DFT results

According to PBEsol on HSE06 bands+SOC, BaAlGeH (P3m1) (at 2 GPa) has a mean mobility of electrons over crystal directions at 300 K of 154.5 cm2/V·s, an electron mobility (⊥ c, 300 K) of 200.7 cm2/V·s, an electron mobility parallel to c at 300 K of 62.08 cm2/V·s, a 300 K hole mobility μ<sub>p</sub>, avg. over crystal directions of 184.2 cm2/V·s, a basal-plane hole mobility at 300 K of 227.6 cm2/V·s and a hole mobility μ<sub>h</sub> along [001] at 300 K of 97.39 cm2/V·s.
According to GGA-PBEsol, Si<sub>2</sub>CSn (#42) (uniaxially strained by +1% along [001]) has an atomic volume of 19 Å³ per atom.
At the GGA-PBEsol level, TiCl2 (Fm-3m) shows a magnetization M of 0.7 Bohr magnetons per atom.
According to GGA-PBEsol, Ta2WN3 (P-62m) has a minimum optical phonon frequency ω<sub>min</sub> at the Γ point (imaginary modes negative) of 147.8 cm^-1.
At the HSE level, delafossite YCuO<sub>2</sub> (#166) shows a theoretical band gap of 3.9 eV. Experimentally, YCuO2 (phase not stated) has an optical gap of 3.5 eV.
According to GGA-PBEsol, 3R-CuGaO<sub>2</sub> ((0001) in-plane biaxial strain of -1%) has a strain energy of 2.116 meV/atom and an average in-plane stress (tensile positive) of -2.995 GPa.
At the GGA-PBEsol level, Heusler HfPd<sub>2</sub>Al (#225) (at 16 GPa) (remark: without LO-TO splitting) shows a highest phonon wavenumber at q = 0 (without LO–TO splitting) of 284 cm^-1.
According to GGA-PBEsol, B<sub>3</sub>N<sub>2</sub>P (#119) has an electron effective mass of 0.41 m₀.
At the PET-OMAD-S (machine-learned potential) level, AlBN2 (P-4m2) (remark: without LO-TO splitting) shows a highest phonon wavenumber at q = 0 (without LO–TO splitting) of 920 cm^-1.
According to GGA-PBE, clausthalite (PbSe) has a B<sub>0</sub> of 47 GPa. As measured, PbSe (Fm-3m) has a bulk modulus of 54.1 GPa (298 K).
At the PET-OMat-S+D3(BJ) (machine-learned potential) level, hexagonal La2O2S (P-3m1) shows a κ<sub>l</sub>,avg (300 K) of 10.90 W/mK, a phonon thermal conductivity κ<sub>ph</sub> in the plane normal to c at 300 K of 12.05 W/mK, a c-axis phonon thermal conductivity κ<sub>ph</sub> at T = 300 K of 8.611 W/mK and an average lattice thermal conductivity of the isotopically pure crystal at 300 K of 10.92 W/mK. Experimentally, it has a thermal conductivity of 0.05 W/(cm K) (hexagonal, single crystal).
At the PET-OMAD-S (machine-learned potential) level, Lu<sub>2</sub>HfB<sub>6</sub> (#166) shows a B<sub>0</sub> of 211 GPa.
According to PET-OMat-S (machine-learned potential), Li2CuPb (F-43m) (on the lattice of Li2CuSn) has an aggregate compressional wave velocity V<sub>P</sub> of 3.639 km s⁻¹, a v<sub>t</sub> (polycrystal) of 1.942 km s⁻¹ and a Debye characteristic temperature from elastic data of 258.6 K.
At the GGA-PBEsol level, C40 VSi<sub>2</sub> (#180) shows a density ρ of 4.760 g/cm^3, a mean distance to the closest neighbouring atom of 2.472 angstrom, a lattice constant a of 4.526 angstrom, a cell length c of 6.319 angstrom and a V-site bond length averaged over the 10 nearest neighbours of 2.562 angstrom. Experiment gives VSi2 (P6222) a density of 4.627 g/cm³ (X-ray) and a = 4.562 Å (hexagonal).
At the GGA-PBEsol level, CuAu-ordered GaAlAs2 (P-4m2) (-1.2% uniaxial strain along [001]) shows a v<sub>t</sub> (polycrystal) of 3.021 km s⁻¹ and a Debye characteristic temperature from elastic data of 353.2 K.
At the r²SCAN level, face-centered cubic Ir (shear strain of +1.8% between the [001] and [110] directions) shows a total EPC strength λ of 0.434 and a conduction-electron mean free path at 300 K of 8.435 nm. Measurements on unstrained Ir (Fm-3m) find an electron–phonon coupling constant of 0.33 (by McMillan's formula, from Tc and Debye temperature with mu* = 0.13).
According to WC, HfTaCu<sub>2</sub> (#187) has a DOS within ~0.2 eV of E<sub>F</sub> of 0.815 states/eV per atom and an average electron speed at the Fermi level of 2.948 10⁵ m/s.
At the DFT-LDA level, wurtzite GaN (#186) shows an atomic volume of 12 Å³ per atom. Measurements on it find a volume of 11.52 Å³/atom (diffraction).
At the GGA-PBEsol level, Mg2Si (Fm-3m) shows a ν (Hill average) of 0.187, an aggregate compressional wave velocity V<sub>P</sub> of 7.595 km s⁻¹, a v<sub>t</sub> (polycrystal) of 4.711 km s⁻¹ and a Debye characteristic temperature from elastic data of 559.9 K. In experiments on Mg2Si (Fm-3m), the Poisson's ratio is 0.18 and the Debye temperature is 450 K.
At the r²SCAN level, Ta<sub>2</sub>WIr (#123) (remark: doubtful) shows an average electron speed at the Fermi level of 4.648 10⁵ m/s.
At the GGA-PBEsol level, SiO<sub>2</sub> (#9) (at 3 GPa) shows a Debye characteristic temperature from elastic data of 334.0 K. In the lab, SiO2 (hexagonal) at ambient pressure shows a Debye temperature of 602 K (from elastic constants).
According to r²SCAN, GaAlP<sub>2</sub> (#115) (under biaxial strain of +2% in the (001) plane, other dimensions fixed) has a direction-averaged hole mass m<sub>h</sub> (harmonic mean) of 0.303 m₀, a strain energy of 9.662 meV/atom and an average in-plane stress (tensile positive) of 3.753 GPa.
At the SevenNet-l3i5 (machine-learned potential) level, HfTiCN (#156) shows a B<sub>0</sub> of 248 GPa.
According to r²SCAN, GaBAsSb (R3m) (+2.4% biaxial strain in the (0001) plane) (remark: without LO-TO splitting) has a highest phonon wavenumber at q = 0 (without LO–TO splitting) of 605 cm^-1.
According to GGA-PBE, YAuSn (#186) has a theoretical band gap of 0.0 eV.
At the GGA-PBE level, CsCl-type RuAl shows a DOS within ~0.4 eV of E<sub>F</sub> of 0.727 states/eV per atom.
At the PBE0@PBE level, nordenskiöldine (CaB<sub>2</sub>SnO<sub>6</sub>) shows a theoretical E<sub>g</sub>^dir of 6.920 eV.
At the GGA-PBEsol level, Pt2Si (I4/mmm) (+3% biaxial strain in the (001) plane, other dimensions held) shows a room-temperature resistivity of 6 μΩ cm. Experiment gives Pt2Si (I4/mmm) a resistivity of 35.2 μΩ cm (film, 295 K, four-point probe).
According to GGA-PBEsol, B2NP (P3m1) (at 1.5 GPa) has a minimum optical phonon frequency ω<sub>min</sub> at the Γ point (imaginary modes negative) of 265.7 cm^-1.
At the RPBE level, C (Fd-3m) (-0.8% uniaxial strain along [001]) shows an atomic volume of 6 Å³ per atom. Measurements on unstrained C (Fd-3m) find a volume of 5.67 Å³/atom (303 K, diffraction).
According to GGA-PBEsol, AuAg<sub>2</sub>Sn (#164) has a minimum optical phonon frequency ω<sub>min</sub> at the Γ point (imaginary modes negative) of 42.23 cm^-1, an e-ph resistivity at 300 K (I ∥ ab) of 7.845 μΩ cm, a phonon-limited resistivity along the c axis at 300 K of 10.11 μΩ cm, a total EPC strength λ of 0.511 and a conduction-electron mean free path at 300 K of 11.01 nm.
According to GGA-PBEsol, AlCu (#129) has a theoretical band gap of 0.0 eV. In the lab, AlCu (body-centered orthorhombic) shows a band gap of 0 eV (metallic, no gap).